DFT results

BaBiI in P4/nmm was studied in r2SCAN, for the best-conducting or the mean polarisation, where its energy of the lowest plasmon for the best-conducting or the mean polarisation equals 2.30 eV. Within r2SCAN, of the electrons alone, at long wavelengths, Ag1 B1 Se4 Sn1 in #82 is found to have a birefringence of 0.021 and a refractive index of 2.867. Within phonons alone in PBEsol, at 300 K, Ba1 Bi1 Pd1 in #187 is found to have a mean free path of electrons at 300 K of 3.3 nm. Within Boltzmann equation in r2SCAN, Ba2(CN2)Br2 in C2/m (temperature: 300) is found to have a mean lattice thermal conductivity at 300 K by the Boltzmann equation in r2SCAN of 2.18 W/(m K). Within HSE06, Ba1 Cl6 La1 Na1 in #143 is found to have a theoretical band gap of 6.11 eV. Within r2SCAN+rVV10, KMn2SbSe in I4mm is found to have a net moment of 0.00 μB/atom. Cs1 H1 Nb2 O5 in #92 (no spin) was studied in r²SCAN, where its density equals 4.66 g/cm³ and its cohesive energy equals 5.78 eV/atom. Within r²SCAN, Cu2 Na1 P2 Sr1 in #187 is found to have a phonon-limited resistivity at 300 K of 15.1 μΩ cm. PbBi2Nb2S4 in R-3m was studied in r2SCAN+rVV10, where its net moment equals 0.00 μB/atom. ZrCd in Pmma was studied in r²SCAN, where its largest atomic moment equals 0.52 μB, its magnetisation equals 0.00 T, its size of the spin polarisation at Fermi level equals 0.0 % and its lead of parallel spins over the best other order equals -28.5 meV per magnetic atom. Cs2Na3(CN2)2(N3) in P1 was studied in r²SCAN, where its net moment equals 0.00 μB/atom. Experimentally, NaCl (Fm-3m) has a highest zone-centre phonon of 164 cm⁻¹ (film, far-infrared transmission). Within r²SCAN, B2 NaCl in Pm-3m (remark: without LO-TO splitting) is found to have a top optical phonon of 95 cm-1. Within r²SCAN, BaPt2Zn2 in I4/mmm is found to have a phonon-limited resistivity at 300 K of 17.1 μΩ cm. Within r²SCAN, Ge1 Ni1 Se1 in #31 is found to have an energy of formation of -0.31 eV/atom. O1 Se1 Zr1 in #129 was studied in r2SCAN with independent particles and r2SCAN's gap, where its electronic permittivity by independent particles equals 11.32 and its spread of the onset of absorption between polarisations equals 0.42 eV. Within r2SCAN+rVV10, I1 In3 P2 S1 in #31 is found to have a density-of-states mass of the electrons of 0.17 mₑ, an electron mass in the lightest direction of 0.14 mₑ, an electron mass in the heaviest direction of 0.24 mₑ, an electrons' distance to the next band at their edge of 0.48 eV, a density-of-states mass of the holes of 1.69 mₑ and a hole mass in the lightest direction of 0.35 mₑ. As measured, In2S3 (R-3c) has a volume of 21.83 Å³/atom (diffraction). In2S3 in Pbcn was studied in r2SCAN+rVV10, where its volume equals 21.4 Å³/atom. Within r²SCAN, C1 F1 K1 Mg1 O3 in #174 is found to have a volume of 12.9 Å³/atom. Cd2 Hg1 Li2 Zr1 in #123 was studied in anisotropic Eliashberg theory in r2SCAN, where its superconducting temperature by anisotropic Eliashberg theory in r2SCAN equals 0.8 K. Experiment gives MnO (Fm-3m) a bulk modulus of 149 GPa (300 K, adiabatic). rock-salt MnO in Fm-3m was studied in a learned potential, Reuss's bound at 300 K, on a structure that the potential relaxed and DFT didn't, where its Reuss bulk modulus at 300 K by a learned potential equals 154.8 GPa. Within r²SCAN, rock salt YBi in #225 is found to have a net moment of 0.00 μB/atom. Within at 0 K, the Pockels tensor, alpha-Ca(BH4)2 in #70 is found to have a largest clamped Pockels coefficient r of 0.00 pm/V, a largest clamped n³r over the permittivity along the field of 0.00 pm/V and a clamped n³r in the best direction of 0.0 pm/V. InF3 in R-3c was studied in HSE06, where its electronic permittivity equals 2.03, its lowest optical vibration at Γ equals 76 cm⁻¹ and its highest vibration at Γ, with the longitudinal shift equals 618 cm⁻¹. ThB2As2Se2 in Cccm (temperature: 300, grain: 50) was studied in Boltzmann equation in PET-MAD, on a structure that the potential relaxed and DFT didn't, where its mean lattice thermal conductivity at 300 K by the Boltzmann equation in a learned potential equals 4.64 W/(m K), its lattice thermal conductivity in its best direction at 300 K by the Boltzmann equation in a learned potential equals 6.23 W/(m K), its lattice thermal conductivity in its worst direction at 300 K by the Boltzmann equation in a learned potential equals 3.62 W/(m K), its ratio of the best direction's lattice thermal conductivity to the worst's at 300 K by the Boltzmann equation in a learned potential equals 1.72, its mean lattice thermal conductivity with one isotope of each element at 300 K by the Boltzmann equation in a learned potential equals 4.76 W/(m K) and its mean width of the phonons, as a share of their frequency, at 300 K by the Boltzmann equation in a learned potential equals 1.0 %.